Computed values

We ran PBE on Hf5SnN8 (R-3m) ((0001) plane strained biaxially by -1%) and found that its hole mass (harmonic mean over directions) is 0.636 m_e, its energy relative to the unstrained cell is 3.403 meV/atom and its mean in-plane stress, positive in tension is -3.986 GPa.
When Ba3O2S (I4/mmm) is calculated with SevenNet-0 (machine-learned potential) (remark: without LO-TO splitting), the top optical phonon is 272 cm-1.
We ran r2SCAN+D3(BJ) on InLiS2 (P3m1) and found that its lowest optical phonon at the zone centre (negative if imaginary) is 58.63 cm⁻¹.
We ran GFN1-xTB (tight binding) on LiMo3Se6 (P-3m1) (remark: doubtful: it relaxed to a cell whose proportions differ from the given one's by over 8%) and found that its density of states within about 0.2 eV of the Fermi level is 0.696 states/eV per atom, its shear modulus (Hill average) is 24.55 GPa, its Young's modulus (Hill average) is 63.72 GPa, its elastic constant C11 is 87.23 GPa, its elastic constant C12 is 24.02 GPa and its elastic constant C13 is 37.89 GPa.
When SnSi5 (I-4m2) (-2.4% strain applied along the [100] axis) is calculated with GFN1-xTB (tight binding), the energy relative to the unstrained cell is 4.662 meV/atom and the uniaxial stress, positive in tension is -2.658 GPa.
We ran PBEsol on Zn3MnSeTe3 (Amm2) and found that its longest distance from Te to its first shell of neighbours is 2.688 Å.
When Si7C3 (R3m) is calculated with PET-OMAD-S (machine-learned potential), the energy of formation is 0.17 eV/atom.
When HfSiC2 (P3m1) (+2% uniaxial strain along [0001]) is calculated with AM05, the volume is 13.0 Å³/atom.
When In2ZnS4 (I-4) is calculated with PET-OMAD-S (machine-learned potential), the shear modulus (Hill average) is 18.38 GPa, the Young's modulus (Hill average) is 47.00 GPa, the elastic constant C11 is 47.01 GPa, the elastic constant C12 is 31.48 GPa, the elastic constant C13 is 27.10 GPa and the elastic constant C33 is 53.09 GPa.
When scheelite-type TcKO4 (P = 3 GPa) is calculated with r2SCAN (remark: without LO-TO splitting), the top optical phonon is 961 cm-1.
We ran PBEsol on Ge2Si2C (R3m) ((0001) plane strained biaxially by -3%) and found that its volume is 16.2 Å³/atom.
Experiment gives unstrained PdSe (P42/m) a density of 7.8 g/cm³. When PdSe (P6_3/mmc) (+1% strain applied along the [0001] axis) is calculated with r2SCAN, the lattice constant a is 3.818 Å, the lattice constant c is 5.849 Å, the density is 8.336 g/cm³, the mean distance to the nearest neighbour is 2.645 Å, the shortest distance from Pd to its first shell of neighbours is 2.645 Å and the longest distance from Pd to its first shell of neighbours is 2.925 Å.
When Cd2STe (Cm) ((010) plane strained biaxially by +3%) is calculated with r2SCAN (remark: doubtful), the energy relative to the unstrained cell is 12.13 meV/atom.
We ran PBEsol on a two-dimensional crystal of ZnSnSSe (uniaxial strain ε_yy = +1%, y in-plane and ⊥ shortest lattice vector) and found that its lattice constant a is 3.914 Å, its lattice constant b is 4.638 Å, its mean distance to the nearest neighbour is 2.400 Å, its height between the outermost atoms is 2.611 Å, its shortest distance from S to its first shell of neighbours is 2.278 Å and its longest distance from S to its first shell of neighbours is 2.278 Å.
When AlGa5Sb6 (Cm) is calculated with TPSS (remark: doubtful: it includes the strain energy of another functional's geometry), the energy of formation is -0.12 eV/atom.
When Ge4ScBi3Te10 (Pm) ((001) plane strained biaxially by +0.75%) is calculated with PBEsol, the volume is 31.0 Å³/atom.
As measured, SiC (β, cubic, F-43m) has a formation enthalpy of -65.3 kJ/mol (298 K). We ran PBEsol on rocksalt SiC (Fm-3m) and found that its energy of formation is 0.38 eV/atom.
We ran PBE on Ta2GaScO8 (Imm2) (P = 7.5 GPa) and found that its longest distance from Ta to its first shell of neighbours is 2.065 Å and its change in volume is -3.473 %.
When Zr3SnPb2O9 (P-3m1) is calculated with SevenNet-0 (machine-learned potential), the lowest optical phonon at the zone centre (negative if imaginary) is -162.9 cm⁻¹.
We ran PBE on Ga2Sc5N7 (R-3m) ((0001) plane strained biaxially by +1%) and found that its volume is 11.2 Å³/atom.
When Cd4CF4 (I4/mmm) is calculated with SevenNet-l3i5 (machine-learned potential), the energy of formation is -1.18 eV/atom.
When a two-dimensional crystal of SnHf2S3Se3 (under an in-plane biaxial strain of -3%) is calculated with r2SCAN, the ionization energy is 5.97 eV.
Measurements on InSb (F-43m) find a highest zone-centre phonon of 180 cm⁻¹ (zinc blende, Raman spectroscopy). We ran PBE+D4 on InSb-I (remark: without LO-TO splitting) and found that its top optical phonon is 175 cm-1.
When SnSiO4 (Cmmm) (+1.6% uniaxial strain along [100]) is calculated with PBE+D3, the energy relative to the unstrained cell is 3.184 meV/atom and the uniaxial stress, positive in tension is 5.989 GPa.
As measured, Si0.5Ge0.5 (diamond-type random alloy, Fd-3m) has a highest zone-centre phonon of 490 cm⁻¹ (film, 300 K, Raman scattering). When zincblende SiGe is calculated with PET-MAD-S 1.6 (machine-learned potential) (remark: without LO-TO splitting), the top optical phonon is 412 cm-1.
When Al2GaY3N6 (P3m1) is calculated with PET-OMat-S (machine-learned potential), the shear modulus (Hill average) is 37.56 GPa, the Young's modulus (Hill average) is 102.5 GPa, the elastic constant C11 is 183.5 GPa, the elastic constant C12 is 80.10 GPa, the elastic constant C13 is 104.2 GPa and the elastic constant C33 is 192.3 GPa.
When SiWO5 (I4mm) (P = 3 GPa) is calculated with PET-OMat-S (machine-learned potential), the volume is 15.0 Å³/atom.
We ran PBEsol on Pd3Cu3Sb2 (I-4m2) and found that its density of states within about 0.2 eV of the Fermi level is 0.508 states/eV per atom.
When SnGe2N4 (Imma) is calculated with r2SCAN+rVV10, the volume is 10.9 Å³/atom.
We ran PBEsol on Sn2CuAgNi4 (R-3m) (+0.75% strain applied along the [0001] axis) and found that its mean transverse strain is -0.202 %.
We ran rev-vdW-DF2 on Mo2W2SeTe7 (Pm) and found that its calculated band gap is 0.74 eV.
We ran PET-OMAD-S (machine-learned potential) on cubic Laves phase LaAl2 (Fd-3m) (at 6 GPa) and found that its lowest optical phonon at the zone centre (negative if imaginary) is 93.27 cm⁻¹.